First-principles data

C$_6$H$_8$N$_{10}$ [P2$_1$/c] by r2SCAN+rVV10 → gap slope with pressure -240 meV/GPa, calculated gap slope with log volume 2.00 eV, calculated least direct gap slope with log volume 2.99 eV, hydrostatic bulk modulus 8.4 GPa
Hf$_2$Pt$_2$GaSb [I-42d] by DFT-r2SCAN → gap slope with pressure 11.7 meV/GPa, calculated gap slope with log volume -1.80 eV, calculated least direct gap slope with log volume -1.80 eV, hydrostatic bulk modulus 153 GPa
InGaO$_3$ [R-3] by DFT-r2SCAN → gap slope with pressure 41.2 meV/GPa, calculated gap slope with log volume -8.26 eV, calculated least direct gap slope with log volume -8.14 eV, hydrostatic bulk modulus 200 GPa
In$_2$S$_3$ (indium(III) sulfide) [Fddd] by DFT-r2SCAN → gap slope with pressure -36.3 meV/GPa, calculated gap slope with log volume 1.87 eV, calculated least direct gap slope with log volume 0.20 eV, hydrostatic bulk modulus 51.4 GPa; vs lab value: In2S3 (I41/amd): bulk modulus = 57 GPa (powder, 300 K, synchrotron X-ray diffraction in a diamond anvil cell); In2S3 (spinel, Fd-3m): pressure slope of the gap = 76 meV/GPa (298 K, indirect gap, optical absorption)
Na3Li3Fe2F12 [Ia-3d] by r2SCAN+U → gap slope with pressure -0.2 meV/GPa, calculated gap slope with log volume 0.01 eV, calculated least direct gap slope with log volume 0.01 eV, log moment slope with log volume 0.00, hydrostatic bulk modulus 48.2 GPa
YCrSnO6 [Cc] by r2SCAN+U → gap slope with pressure -9.2 meV/GPa, calculated gap slope with log volume 1.32 eV, calculated least direct gap slope with log volume 1.20 eV, log moment slope with log volume 0.80, hydrostatic bulk modulus 143 GPa
C$_7$H$_4$N$_3$OTl [P-1] by r2SCAN+rVV10 → gap slope with pressure -132 meV/GPa, calculated gap slope with log volume 2.01 eV, calculated least direct gap slope with log volume 0.84 eV, hydrostatic bulk modulus 15.2 GPa
LaMg$_3$As$_3$ [P6$_3$/mmc] by r2SCAN+rVV10 → gap slope with pressure -31.9 meV/GPa, calculated gap slope with log volume 1.87 eV, calculated least direct gap slope with log volume 1.73 eV, hydrostatic bulk modulus 58.6 GPa
Rb2CuTaS4 [Fddd] by r2SCAN+rVV10 → gap slope with pressure 4.6 meV/GPa, calculated gap slope with log volume -0.10 eV, calculated least direct gap slope with log volume -0.30 eV, hydrostatic bulk modulus 21.0 GPa
Tl$_2$ZrSe$_3$ [P2$_1$/m] by r2SCAN+rVV10 → gap slope with pressure -127 meV/GPa, calculated gap slope with log volume 4.43 eV, calculated least direct gap slope with log volume 4.40 eV, hydrostatic bulk modulus 34.9 GPa
AgPF$_6$ (silver hexafluorophosphate) [R-3m] by r2SCAN+rVV10 → gap slope with pressure 16.9 meV/GPa, calculated gap slope with log volume -0.76 eV, calculated least direct gap slope with log volume -0.87 eV, hydrostatic bulk modulus 45.2 GPa
SrFe$_2$OSe$_2$ [Pmmn] by DFT-r2SCAN → gap slope with pressure -32.8 meV/GPa, calculated gap slope with log volume 1.71 eV, calculated least direct gap slope with log volume 1.32 eV, log moment slope with log volume 0.19, hydrostatic bulk modulus 52.0 GPa
wolframite-type gallium tantalate by DFT-r2SCAN → gap slope with pressure 18.3 meV/GPa, calculated gap slope with log volume -4.05 eV, calculated least direct gap slope with log volume -4.57 eV, hydrostatic bulk modulus 221 GPa
rhombohedral Sr2AgN (strontium silver nitride) [R-3m, no. 166] by r2SCAN+rVV10 → gap slope with pressure 9.9 meV/GPa, calculated gap slope with log volume -0.41 eV, calculated least direct gap slope with log volume 2.71 eV, hydrostatic bulk modulus 41.8 GPa
cubic KEuIrH6 (potassium europium iridium hydride) [F-43m, no. 216] by DFT-r2SCAN → gap slope with pressure -55.1 meV/GPa, calculated gap slope with log volume 2.13 eV, calculated least direct gap slope with log volume 2.13 eV, log moment slope with log volume 0.02, hydrostatic bulk modulus 38.8 GPa
BaCd$_2$P$_2$ [P-3m1] by r2SCAN+rVV10 → gap slope with pressure 39.6 meV/GPa, calculated gap slope with log volume -2.33 eV, calculated least direct gap slope with log volume -3.64 eV, hydrostatic bulk modulus 58.7 GPa
C3H6BiN9O [P21/c] by r2SCAN+rVV10 → gap slope with pressure -78.7 meV/GPa, calculated gap slope with log volume 1.61 eV, calculated least direct gap slope with log volume 1.18 eV, hydrostatic bulk modulus 20.4 GPa
Zn$_2$TeSe [I-42d] by r2SCAN+rVV10 → gap slope with pressure 78.6 meV/GPa, calculated gap slope with log volume -4.67 eV, calculated least direct gap slope with log volume -4.67 eV, hydrostatic bulk modulus 59.5 GPa; vs lab value: ZnSe0.5Te0.5 (alloy, F-43m): pressure slope of the gap = 76 meV/GPa
Be$_3$(AsO$_4$)$_2$·2H$_2$O [C2/c] by DFT-r2SCAN → gap slope with pressure 59.9 meV/GPa, calculated gap slope with log volume -2.45 eV, calculated least direct gap slope with log volume -2.45 eV, hydrostatic bulk modulus 40.9 GPa
ytterbium stannate pyrochlore by DFT-r2SCAN → gap slope with pressure 5.8 meV/GPa, calculated gap slope with log volume -1.08 eV, calculated least direct gap slope with log volume -1.08 eV, log moment slope with log volume 0.04, hydrostatic bulk modulus 186 GPa; vs lab value: bulk modulus = 192 GPa (polycrystal, ultrasonic resonance)
CsCO$_2$N$_6$ [P2$_1$/c] by DFT-r2SCAN → gap slope with pressure -23.2 meV/GPa, calculated gap slope with log volume 0.28 eV, calculated least direct gap slope with log volume 0.16 eV, hydrostatic bulk modulus 12.2 GPa
CuAlGeTe4 [I-4] by r2SCAN+rVV10 → gap slope with pressure -65.5 meV/GPa, calculated gap slope with log volume 2.58 eV, calculated least direct gap slope with log volume -1.13 eV, hydrostatic bulk modulus 39.4 GPa
Sr$_2$BiRhO$_6$ [C2/m] by DFT-r2SCAN → gap slope with pressure 17.5 meV/GPa, calculated gap slope with log volume -2.41 eV, calculated least direct gap slope with log volume -2.73 eV, hydrostatic bulk modulus 138 GPa
CaFeGaO$_4$ [Cmcm] by r2SCAN+U → gap slope with pressure -2.0 meV/GPa, calculated gap slope with log volume 0.24 eV, calculated least direct gap slope with log volume 0.22 eV, log moment slope with log volume 0.02, hydrostatic bulk modulus 118 GPa
Cu$_2$Al$_2$TeSe$_3$ [C2] by DFT-r2SCAN → gap slope with pressure 52.7 meV/GPa, calculated gap slope with log volume -3.52 eV, calculated least direct gap slope with log volume -3.52 eV, hydrostatic bulk modulus 66.9 GPa
AgBi5S8 [F-43m] by r2SCAN+rVV10 → gap slope with pressure -11.4 meV/GPa, calculated gap slope with log volume 0.67 eV, calculated least direct gap slope with log volume 0.21 eV, hydrostatic bulk modulus 58.2 GPa
K2P2S6 [Immm] by r2SCAN+rVV10 → gap slope with pressure -78.7 meV/GPa, calculated gap slope with log volume 1.26 eV, calculated least direct gap slope with log volume 1.13 eV, hydrostatic bulk modulus 16.0 GPa
C12H18Au2CuN6 [P21] by r2SCAN+rVV10 → gap slope with pressure -15.8 meV/GPa, calculated gap slope with log volume 0.17 eV, calculated least direct gap slope with log volume 0.13 eV, hydrostatic bulk modulus 10.8 GPa
FeTaTe$_3$ [P2$_1$/m] by r2SCAN+rVV10 → gap slope with pressure -40.0 meV/GPa, calculated gap slope with log volume 1.00 eV, calculated least direct gap slope with log volume 1.18 eV, log moment slope with log volume 0.47, hydrostatic bulk modulus 25.1 GPa
NbOF$_3$ (niobium oxytrifluoride) [Aem2] by r2SCAN+rVV10 → gap slope with pressure -28.3 meV/GPa, calculated gap slope with log volume 1.05 eV, calculated least direct gap slope with log volume 0.94 eV, hydrostatic bulk modulus 37.2 GPa
BaGeOF$_4$ [Pbcm] by DFT-r2SCAN → gap slope with pressure 66.8 meV/GPa, calculated gap slope with log volume -4.50 eV, calculated least direct gap slope with log volume -4.50 eV, hydrostatic bulk modulus 67.3 GPa
HfGeS$_3$ [Pnma] by r2SCAN+rVV10 → gap slope with pressure -67.5 meV/GPa, calculated gap slope with log volume 1.64 eV, calculated least direct gap slope with log volume 1.56 eV, hydrostatic bulk modulus 24.3 GPa